Calculated properties

Task: estimate the GGA-PBEsol result for D022 TaAl₃ (+2% uniaxial strain along [110]).
Answer: theoretical bandgap 0.0 eV
In the lab, unstrained TaAl3 (I4/mmm) shows a band gap of 0 eV (metallic, no gap).

Q: What does GGA-PBE give for the calcium zirconium titanium oxide Ca₂ZrTiO₆ (#38) (remark: without LO-TO splitting)?
A: The highest Γ-point phonon frequency is 795 cm⁻¹.

Task: estimate the PET-OMat-S+D3(BJ) (machine-learned potential) result for HfZrO4 (Pmmn) (+0.5% uniaxial strain along [100]).
Answer: average volume per atom 11 Å3/atom

Q: What does GGA-PBEsol give for ordered W₀.₅Mo₀.₅O₃ (#99)?
A: The cell length a is 5.304 Å, the c lattice constant is 3.963 Å, the crystallographic density Dx is 5.596 g/cm3 and the mean nearest-neighbor separation is 1.817 Å.

Q: What does GGA-PBE give for tetragonal ZrO₂?
A: The average volume per atom is 11 Å3/atom.
As measured, it has a volume of 11.16 Å³/atom (diffraction).

Task: estimate the GGA-PBEsol result for Al4PAs3 (P-43m) (+1% uniaxial strain along [001]).
Answer: total energy per atom referenced to zero strain 0.507 meV atom⁻¹ and longitudinal stress in uniaxial tension (+) or compression (−) 0.760 GPa

Task: estimate the GFN1-xTB (tight binding) result for In₄P₂AsSb (#121).
Answer: ω_max(Γ) of the simulation cell 335.1 cm⁻¹ and energy relative to the ordered Pmm2 structure -3.776 meV atom⁻¹

Q: What does GGA-PBEsol give for LaAgZnAs2 (P3m1) (+3.6% shear strain between [1-100] and [0001])?
A: The total energy per atom referenced to zero strain is -0.282 meV atom⁻¹ and the shear component of the stress tensor is 0.060 GPa.

Task: estimate the GFN1-xTB (tight binding) result for NbWS₃Se (#156) (-0.8% biaxial strain in the (0001) plane).
Answer: density of states within about 0.2 eV of the Fermi energy 0.760 states/eV per atom, total energy per atom referenced to zero strain 1.122 meV atom⁻¹ and direction-averaged in-plane stress σip (positive for tension) -1.497 GPa

Q: What does GGA-PBE give for the niobium tungsten molybdenum sulfide NbWMo₂S₈ (#25) (remark: doubtful: it includes the strain energy of another functional's geometry)?
A: The E_form is -0.9 eV/atom.

Q: What does GGA-PBEsol give for Ba₂MgCl₄I₂ (#139) (at 1 GPa)?
A: The average volume per atom is 35 Å3/atom.

Task: estimate the GGA-PBE result for zinc-blende ZnSe (F-43m).
Answer: Voigt–Reuss–Hill shear modulus 27.03 GPa, polycrystalline Young's modulus (Hill) 69.91 GPa, C11 79.23 GPa, C12 44.98 GPa and C44 36.69 GPa
Experimentally, ZnSe (F-43m) has a shear modulus of 29.1 GPa, a Young's modulus of 67 GPa (zincblende), a C11 of 80.96 GPa (cubic, single crystal, 298 K, constant E), a C12 of 48.8 GPa (cubic ZnS structure) and a C44 of 40.6 GPa (zinc blende).

Q: What does HSE06@PBE give for beta-Ge3N4 (P63/m) (+1.2% uniaxial strain along [1-100])?
A: The theoretical bandgap is 3.6 eV.

Q: What does SevenNet-l3i5+D3(BJ) (machine-learned potential) give for the silver bismuth oxide AgBiO₂ (#99)?
A: The average volume per atom is 15 Å3/atom.

Q: What does rigid-ion Morse (force field) give for the barium strontium zirconium oxide BaSrZr₂O₆ (#123) (+0.8% uniaxial strain along [100])?
A: The average volume per atom is 15 Å3/atom.

Task: estimate the GGA-PBE result for TiSiO4 (P-3m1).
Answer: crystallographic density Dx 1.882 g/cm3, mean nearest-neighbor separation 1.697 Å, cell length a 5.466 Å, c lattice constant 9.543 Å and mean distance between the titanium site and the 4 closest atoms 1.792 Å